Simulation summary

[PET-OMat-S (machine-learned potential)] CaHfN2 (I41/amd): volume = 13.0 Å^3/atom
[PET-OMAD-S (machine-learned potential)] Ta3Mo4 (R-3m): volume = 16.2 Å^3/atom
[MS0] ScHfTi2N4 (P2/m): volume = 10.5 Å^3/atom
[DFT (PBEsol)] ordered Mg0.5Zn0.5In2O4 (F-43m): volume = 12.7 Å^3/atom
[r2SCAN meta-GGA] Cr3N2 (R-3m), -1.6% uniaxial strain along [1-100]: volume = 8.6 Å^3/atom
[r2SCAN meta-GGA] Cs2AgAuTe2 (P-6m2), -0.5% uniaxial strain along [0001]: volume = 37.2 Å^3/atom
[r2SCAN meta-GGA] VMoGe4 (C2/m): volume = 14.8 Å^3/atom
[HSE03] ZnSiF6 (R-3): volume = 11.8 Å^3/atom
[PET-MAD-S 1.6 (machine-learned potential)] Ga2Te3 (I41md): volume = 35.3 Å^3/atom
[r2SCAN meta-GGA] Sr2SF2 (I4/mmm): volume = 19.5 Å^3/atom
[r2SCAN+D3(BJ)-ATM+SOC] K2PtS2 (Cmc21): volume = 24.4 Å^3/atom [measured: K2PtS2 (Immm): volume 23.82 Å³/atom (diffraction)]
[SevenNet-l3i5 (machine-learned potential)] wurtzite CdTe, +1% biaxial strain in the (11-20) plane: volume = 36.7 Å^3/atom [measured: unstrained CdTe (F-43m): volume 34.01 Å³/atom (diffraction)]